Simulation summary

formula  space group  system  theory  remark  result  experiment
BeCd4SSe4  R3m  -  r²SCAN  -  a 4.154 Å; cell parameter along the c axis 51.74 Å; ρ_calc 5.196 g/cm3; mean nearest-neighbour distance 2.493 Å  -
TiCoSi  P-62m  +2.4% uniaxial strain along [11-20], other dimensions held  GGA-PBEsol  without LO-TO splitting  ω_max(Γ) 437 cm^-1  -
ordered Mn2RuAl0.5Ga2.5  I4mm  -  r²SCAN  not the ground state; doubtful: the cell and its end members may not have kept one structure  E_mix (ref. Mn2RuAl3 and Mn2RuGa3, both P4/mmm) -6.582 meV atom⁻¹  -
BiOF  P3m1  -  r2SCAN+D3(BJ)  without LO-TO splitting  ω_max(Γ) 370 cm^-1  -
ScTi2N2  Immm  -  r²SCAN  -  a 3.113 Å; cell parameter along the b axis 4.126 Å; cell parameter along the c axis 9.601 Å; ρ_calc 4.543 g/cm3; mean nearest-neighbour distance 2.107 Å  -
Ti2W  I4/mmm  +1.5% biaxial strain in the (001) plane  HSE  -  N(E) within ~0.2 eV of E_F 1.149 states/eV per atom; average v_F 3.097 10⁵ m/s; E_strain 3.161 meV atom⁻¹; average in-plane stress (tensile positive) 2.071 GPa  -
LuRh2PtB  P4/mmm  -  PET-OMat-S (machine-learned potential)  -  B_0 191 GPa  -
Cu2IrMg  P4/mmm  -  HSE  -  formation energy -0.1 eV per atom  -
FrKCl2  R-3m  -  GGA-PBEsol  -  conduction-band effective mass 0.38 m_e  -
Ba3SeTe2  P-3m1  -  r²SCAN  -  mean atomic volume 41 A^3/atom  -
ordered Mg0.75Hg0.25Te  P-43m  -  r²SCAN  without LO-TO splitting  ω_max(Γ) 266 cm^-1  -
LiMgP  P63mc  -  HSE  -  calculated E_g 2.4 eV  LiMgP (F-43m): band gap 2.43 eV (optical)
CsSiO6I  P312  -  GGA-PBEsol  -  ε(0) 7  -
ordered Ga0.5In0.5S  R-3m  -  optB88-vdW  -  formation energy -0.6 eV per atom  -
BCT-ZnO  -  -  rigid-ion Morse (force field)  -  mean atomic volume 12 A^3/atom  ZnO (P63mc): volume 11.90 Å³/atom (298 K, diffraction)
Mg2STe  R3m  -  GGA-PBEsol  -  ε(0) 8  -